DFT results

Formula  Symmetry  Case  Theory  Remark  Result  experiment
FeRh2In3  P4/mmm  -  r2SCAN+SOC  not the ground state  magnetic moment 0.40 μ_B/atom  -
Li3PSe4  Pmn21  -  PBE0  -  calculated smallest direct gap 3.734 eV  -
monoclinic NbAlO4  -  +1.5% uniaxial strain along [010]  HSE06  -  calculated E_gap 5.17 eV  -
SiClF3  Cmc21  at 3 GPa  rVV10  doubtful  orientationally averaged effective hole mass (harmonic average) 2.841 mₑ  -
PtNi2IrSc2  P1  -  r2SCAN  -  V/N 15.1 Å³ per atom  -
SrIr2O6  P-31m  -  MACE-MPA-0 (machine-learned potential)  without LO-TO splitting  maximum zone-center phonon frequency (no LO-TO splitting) 568 cm^-1  -
Zn3STe2  P3m1  -  GAM  -  orientationally averaged effective hole mass (harmonic average) 0.266 mₑ; G_Hill 21.06 GPa; VRH Young's modulus 53.80 GPa; c11 67.49 GPa; c12 30.35 GPa  -
Pd2Pt6Ga  Imm2  -  PET-MAD-S 1.6 (machine-learned potential)  without LO-TO splitting  maximum zone-center phonon frequency (no LO-TO splitting) 204 cm^-1  -
BiAu6Sc  P4/mmm  -  BEEF-vdW  -  formation energy from the elements -0.24 eV atom⁻¹  -
Cr5Re  Cmmm  -  r2SCAN  -  V/N 11.9 Å³ per atom  -
Mo3Ti4  Cm  at 5 GPa  HSE06  -  density of electronic states g(E) within roughly 0.2 eV on either side of the Fermi level 0.731 states/eV per atom  -
GaMnGe  P4/nmm  +1% biaxial strain in the (001) plane  PBEsol  -  strain perpendicular to the (001) plane -0.561 %  -
C5H9Br4Hg2NO2  P1  -  HSE06+D3  -  calculated smallest direct gap 4.200 eV; orientationally averaged effective hole mass (harmonic average) 1.577 mₑ  -
TiZrCa2N4  P4mm  -  r2SCAN  -  D_calc 3.875 g/cm^3; average nearest-neighbor distance ⟨d_NN⟩ 2.064 Å; a-axis length 3.863 Å; cell parameter along the c axis 7.906 Å; mean distance between the Ca site and its first-shell neighbors 2.958 Å  -
BiGaCdSe  R3m  -  rSCAN  doubtful: it includes the strain energy of another functional's geometry  formation energy from the elements -0.36 eV atom⁻¹  -
AgCo4WNb2  Pmmm  -3% uniaxial strain along [100]  PBEsol  -  V/N 13.1 Å³ per atom  -
CrGaAl2  I4/mmm  -  PET-OMat-S (machine-learned potential)  -  formation energy from the elements -0.11 eV atom⁻¹  -
KSrSb  P4/nmm  -  LDA  -  calculated smallest direct gap 1.230 eV  -
CrZr2TiN4  R3m  -  HSE06  -  calculated E_gap 0.00 eV  -
C5H9NO3S  P1  at 4.5 GPa  r2SCAN+D3(BJ)  -  ΔV/V_0 -15.23 %  -
MgMnNb6  Pm-3  on the lattice of Nb6MnAl  PBEsol  doubtful  density of electronic states g(E) within roughly 0.2 eV on either side of the Fermi level 0.640 states/eV per atom  -
TaScBa2O6  P4/mmm  -1.5% uniaxial strain along [001], other dimensions held  PBEsol  -  calculated smallest direct gap 1.092 eV  unstrained TaScBa2O6 (Fm-3m): band gap = 4.66 eV (powder, diffuse reflectance)
BiBeNa  P4/nmm  -  PBE0  -  calculated E_gap 1.50 eV  -
B2 RuTi  Pm-3m  -  AM05  -  density of electronic states g(E) within roughly 0.2 eV on either side of the Fermi level 0.248 states/eV per atom; Fermi velocity averaged over the Fermi surface 7.383 10⁵ m/s  -